Simulation summary

Compound & Space group & System & Method & Remark & Result & expt. \\
\hline
SrIrNiB$_2$ & No. 119 & - & vdW-DF & - & D(E) averaged from about 0.2 eV below to about 0.2 eV above E$_F$ 0.392 states/eV per atom & - \\
α-GeTe & R3m & +1.8% shear strain between [11-20] and [1-100] & PET-OMAD-S (machine-learned potential) & - & lattice thermal conductivity at 300 K, averaged over x, y and z 5.623 W/mK; lattice thermal conductivity perpendicular to the c axis at 300 K 5.794 W/mK; c-axis κ$_{lat}$ at 300 K 5.282 W/mK; direction-averaged lattice contribution to the thermal conductivity at 300 K with every element isotopically pure 5.763 W/mK & unstrained GeTe (R3m): thermal conductivity = 5.9 W/(m K), thermal conductivity = 4.4 W/(m K), thermal conductivity = 7 W/(m K) (300 K) \\
In2Al4Sb3As3 & P3m1 & - & r2SCAN & - & V/N 28 Å³/atom & - \\
Cu3VS3Te & R3m & - & r2SCAN & without LO-TO splitting & ω$_{max}$(Γ) 444 1/cm & - \\
B$_4$NP$_2$As & No. 8 & - & r2SCAN & - & V/N 11 Å³/atom & - \\
Ca2ZrPbO6 & R3 & - & SevenNet-0 (machine-learned potential) & - & second-order elastic constant C$_{44}$ 56.20 GPa; VRH Poisson's ratio 0.302; polycrystalline longitudinal sound velocity 5.840 km s⁻¹; v$_t$ (polycrystal) 3.108 km s⁻¹; θ$_D$ from the mean sound velocity 427.3 K & - \\
AgGaSTe & No. 9 & - & r2SCAN & - & electron effective mass 0.12 m₀ & - \\
W$_4$Ru & No. 139 & lattice parameters set to W$_4$Ag values & LDA (VWN) & - & D(E) averaged from about 0.2 eV below to about 0.2 eV above E$_F$ 1.165 states/eV per atom & - \\
TaCoAl$_5$ & No. 123 & - & r2SCAN & - & computed E$_g$ 0.0 eV & - \\
IrPtCu$_6$ & No. 123 & - & HSE06 & - & D(E) averaged from about 0.2 eV below to about 0.2 eV above E$_F$ 0.443 states/eV per atom & - \\
Ca$_2$PdPtN$_2$ & No. 47 & - & revTPSS & - & D(E) averaged from about 0.2 eV below to about 0.2 eV above E$_F$ 0.396 states/eV per atom & - \\
MgLaNi2Sb2 & P-3m1 & - & PBEsol & - & second-order elastic constant C$_{33}$ 128.5 GPa; second-order elastic constant C$_{44}$ 41.87 GPa; VRH Poisson's ratio 0.301; polycrystalline longitudinal sound velocity 4.574 km s⁻¹; v$_t$ (polycrystal) 2.442 km s⁻¹; θ$_D$ from the mean sound velocity 301.0 K & - \\
Mo$_3$AsP$_2$ & No. 155 & - & r2SCAN & - & formation energy from the elements -0.5 eV atom⁻¹ & - \\
BaSrRhGe & No. 160 & - & PET-MAD-S 1.6 (machine-learned potential) & - & V/N 34 Å³/atom & - \\
Bi$_2$Se$_2$Te & No. 160 & - & TM & doubtful: it includes the strain energy of another functional's geometry & structural energy difference relative to the R$\bar{3}$m form -40.95 meV/atom & - \\
gamma-Si$_3$N$_4$ & - & under uniaxial strain of +1.5% in the [111] direction & LDA & - & computed min. direct gap 3.148 eV & unstrained Si3N4 (Fd-3m): band gap = 4.85 eV (powder, soft X-ray emission and absorption) \\
Sc$_3$Ni$_2$Hg & No. 123 & lattice parameters set to Sc$_3$Ni$_2$Zn values & HSE06 & without LO-TO splitting & ω$_{max}$(Γ) 314 1/cm & - \\
MoIrAl & No. 74 & - & r2SCAN & - & D(E) averaged from about 0.2 eV below to about 0.2 eV above E$_F$ 0.681 states/eV per atom; ħω_p (directional average) 4.566 eV; ⟨ρλ⟩ (orientational average) 10.79 10⁻¹⁶ Ω m² & - \\
Pb$_3$Sc$_4$O$_9$ & No. 148 & - & GW (G0W0 from HSE06) & - & computed min. direct gap 3.500 eV & - \\
Sr$_3$BeN$_2$O & No. 123 & - & rSCAN & - & formation energy from the elements -1.6 eV atom⁻¹ & - \\
ZrTiO4Br4 & C2 & - & rVV10 & doubtful & electron effective mass 4.68 m₀ & - \\
Tl$_2$HgSiSe$_4$ & No. 121 & +3% (100) biaxial strain & PBEsol & - & E$_{strain}$ 8.019 meV/atom; average in-plane normal stress (+ tensile, − compressive) 1.579 GPa & - \\
L12 Pd$_3$Cu & - & - & PBEsol & - & V/N 14 Å³/atom & - \\
BaSrZnP2 & Cmc21 & - & HSE06 & - & cell parameter a 4.298 angstrom; unit-cell edge length b 16.71 angstrom; unit-cell parameter c 7.504 angstrom; theoretical density 4.341 g/cc; average nearest-neighbor distance 2.747 angstrom & - \\